Computed values

According to DD-RSH-CAM with spin-orbit coupling, VAg3O4 in C2/c (geometry: r2SCAN) has a calculated band-gap energy of 2.66 eV.

According to DFT (PBEsol), hexagonal NbB2 has a lattice parameter a of 3.097 Å. When it is measured, a = 3.111 Å (hexagonal).

According to vdW-DF3-opt2, zircon-type VHoO4 has a lattice parameter a of 7.101 Å and a c-axis lattice parameter of 6.257 Å. In experiments on VHoO4 (I41/amd), a = 7.06, c = 6.25 Å (diffraction).

According to HSE06+D3, CrB-type NiPr has a formation energy of -0.28 eV per atom. Experiment gives it a formation enthalpy of -56.19 kJ/mol (powder, high-temperature direct synthesis calorimetry).